r²SCAN predicts that Bi<sub>2</sub>SrKO<sub>6</sub> (I-42m) has a spin polarization of the current (negative for minority spin) of 0.0 %, a lowest Drude plasma frequency in any crystal direction of 3.44 eV, a ħω_p (largest principal component) of 3.91 eV, a resistivity–MFP product of 35.6 10⁻¹⁶ Ω m², a minimum ρλ over the transport axes of 31.8 10⁻¹⁶ Ω m² and a worst-axis ρλ product of 37.9 10⁻¹⁶ Ω m². r²SCAN predicts that AuCrS4 (P2/m) has a highest hole effective mass in any crystal direction of 0.91 m_0, a splitting between the top two valence bands at the VBM of 0.68 eV, a minimum energy separation to the next conduction band for states near the CBM of 0.11 eV and a minimum energy spacing between the highest and second-highest valence bands near the band edge of 0.62 eV. r²SCAN predicts that cubic barium zirconate (Pm-3m) has a pressure coefficient of the highest zone-center phonon frequency of 7.58 cm⁻¹ per GPa, a mode Grüneisen parameter γ<sub>i</sub> for the highest zone-centre optical mode of 2.50, a lowest mode Grüneisen parameter among Γ-point phonons above 50 cm⁻¹ of -0.78, a bulk modulus K under hydrostatic loading of 163 GPa and a maximum phonon frequency ω<sub>max</sub> at the Gamma point (no NAC) of 495 1/cm. As measured, it has a highest zone-centre phonon of 516 cm⁻¹ (cubic perovskite, single crystal, infrared reflectivity with Kramers-Kronig analysis). r²SCAN+rVV10 gives NbBa<sub>3</sub>SbAs<sub>2</sub>O (Pnma) a formation enthalpy of -1.6 eV per atom. HSE06 predicts that ThRb<sub>2</sub>F<sub>6</sub> (P-62m) has a calculated smallest direct gap of 8.80 eV. r²SCAN, averaged at 300 K gives CaZnAsH (P4/nmm) an average hole effective mass of 0.82 m_0. a learned potential, which relaxed it where DFT didn't predicts that PdBiI (P2<sub>1</sub>3) has a MLFF-relaxed volume of 26.33 Å³ per atom, an E<sub>form</sub> (relaxed and evaluated with an ML potential) of -0.195 eV per atom and an energy relative to competing phases after MLIP-only relaxation of 150 meV/atom. PBEsol, Reuss's bound at 300 K gives In<sub>3</sub>Ho (Pm-3m) a PBEsol Reuss bulk modulus K<sub>R</sub> at 300 K of 59.9 GPa. r²SCAN+rVV10 predicts that SrLi<sub>2</sub>GeS<sub>4</sub> (I-42m) has a net magnetic moment μ of 0.0 μB per atom. r²SCAN gives CaGa2SiO6 (P-1) a highest hole effective mass in any crystal direction of 12.73 m_0, a splitting between the top two valence bands at the VBM of 0.23 eV, a minimum energy separation to the next conduction band for states near the CBM of 2.90 eV, a minimum energy spacing between the highest and second-highest valence bands near the band edge of 0.04 eV, a magnitude of the exchange splitting of the conduction band edge of 0.00 eV and an abs(E<sub>v</sub>↑ − E<sub>v</sub>↓) of 0.00 eV. r²SCAN predicts that CeLiGe (P-62m) has a calculated density of 5.29 g/cm^3, a decomposition energy (negative if stable) of -58 meV/atom, an atomisation energy per atom of 3.87 eV per atom and a DOS at the Fermi level of 0.29 per eV per atom. r²SCAN gives CaPt2Al2 (P4/nmm) a cell volume per atom of 18 Å³ per atom. HSE06 gives PbSr<sub>2</sub>Na<sub>2</sub>O<sub>5</sub> (P-1) a calculated smallest direct gap of 2.93 eV. a learned potential, Reuss's bound at 300 K, on a structure that the potential relaxed and DFT didn't predicts that Hg<sub>3</sub>Tb (P6<sub>3</sub>/mmc) has a bulk modulus in the Reuss approximation at 300 K computed with a machine-learned force field of 70.7 GPa. r²SCAN gives NiBaAsH (P4/nmm) a net magnetic moment μ of 0.0 μB per atom. r²SCAN, from the Fermi surface predicts that PbLi<sub>5</sub> (P-3m1) has an average plasma frequency of 4.57 eV. r²SCAN+rVV10 gives Pt<sub>2</sub>RhSr<sub>3</sub> (P6<sub>3</sub>/mcm) a calculated density of 7.74 g/cm^3, a decomposition energy (negative if stable) of 68 meV/atom, an atomisation energy per atom of 4.59 eV per atom and a DOS at the Fermi level of 0.33 per eV per atom. r²SCAN predicts that La<sub>2</sub>NaSi<sub>2</sub>Te<sub>2</sub> (R-3m) has a calculated density of 5.10 g/cm^3, a decomposition energy (negative if stable) of 73 meV/atom, an atomisation energy per atom of 4.44 eV per atom and a DOS at the Fermi level of 0.26 per eV per atom. vdW-DF-cx gives As<sub>2</sub>TeSe<sub>2</sub> (R-3m) a formation enthalpy of -0.1 eV per atom. r²SCAN+U predicts that FeNiOF<sub>3</sub> (Amm2) has a net magnetic moment μ of 0.0 μB per atom. r²SCAN predicts that YOSe (P4/nmm) has a cell volume per atom of 19 Å³ per atom. a calculation of effective masses (r²SCAN on HSE06's structure, without spin-orbit coupling) predicts that PbWO<sub>4</sub> (lead tungstate) (P2/c) has a hole effective mass in the lightest direction of 0.42 m_0, a highest hole effective mass in any crystal direction of 2.31 m_0, a splitting between the top two valence bands at the VBM of 1.29 eV, a minimum energy separation to the next conduction band for states near the CBM of 0.36 eV and a minimum energy spacing between the highest and second-highest valence bands near the band edge of 1.12 eV. PBE predicts that NaBiF4 (R-3m) has an ion-clamped dielectric constant of 2.70, a frequency of the softest optical mode at the Brillouin-zone center of 72 1/cm, a highest zone-centre phonon wavenumber with the longitudinal-optical (LO) correction of 428 1/cm and a sodium vibration frequency with the remaining atoms frozen of 122 1/cm. phonons alone in r²SCAN, at 300 K predicts that LaRh2Si2 (I4/mmm) has an electron λ<sub>mfp</sub> (300 K, r2SCAN) of 8.1 nm. r²SCAN predicts that LiSrAl<sub>3</sub>N<sub>4</sub> (strontium lithium nitridoaluminate) (P-1) has a highest principal lattice thermal conductivity (LTC) at 300 K from an r2SCAN phonon BTE calculation of 7.94 W m⁻¹ K⁻¹, a mean free path above which phonons carry half of the heat at 300 K (Boltzmann transport, r²SCAN) of 74.7 nm, a Tr(κ<sub>L</sub>)/3 of the isotopically pure material at 300 K (BTE, r2SCAN functional) of 6.81 W m⁻¹ K⁻¹ and a proportion of heat-carrying phonon scattering due to four-phonon interactions in an r2SCAN BTE calculation at 300 K of 6 %. r²SCAN+rVV10 predicts that RhRuY<sub>2</sub>I (P6<sub>3</sub>mc) has a calculated energy band gap of 0.0 eV. r²SCAN gives Zn<sub>2</sub>SrO<sub>3</sub> (Immm) a calculated density of 5.99 g/cm^3, a decomposition energy (negative if stable) of 33 meV/atom and an atomisation energy per atom of 4.27 eV per atom. HSE06+D3 predicts that LuSI (Pmmn) has a cell volume per atom of 31 Å³ per atom. HSE06 gives Mo<sub>4</sub>Sn<sub>3</sub>Te<sub>8</sub>Cl<sub>6</sub> (P312) a calculated smallest direct gap of 1.46 eV. G₀W₀@r²SCAN gives IrRbS<sub>2</sub> (R3m) (start: r²SCAN) a lowest direct QP gap from one-shot GW starting from r2SCAN of 2.32 eV and a r2SCAN-based G0W0 direct–fundamental gap difference of 0.13 eV. r²SCAN+rVV10 predicts that HgI<sub>4</sub> (C2/c) (spin-paired calculation) has a formation enthalpy of -0.1 eV per atom. r²SCAN gives AlRbCs<sub>2</sub>Cl<sub>6</sub> (Fm-3m) a calculated density of 3.08 g/cm^3, a decomposition energy (negative if stable) of 22 meV/atom and an atomisation energy per atom of 3.48 eV per atom.